{"compound": "Cu2Sc2Sr3O5Se2", "space_group": "No. 139", "method": "LDA", "computed bandgap energy [eV]": 1.39, "measured": "band gap = 2.9 eV"}
{"compound": "Al6As5Sb", "space_group": "No. 156", "method": "PBE0-1/3", "computed bandgap energy [eV]": 2.27}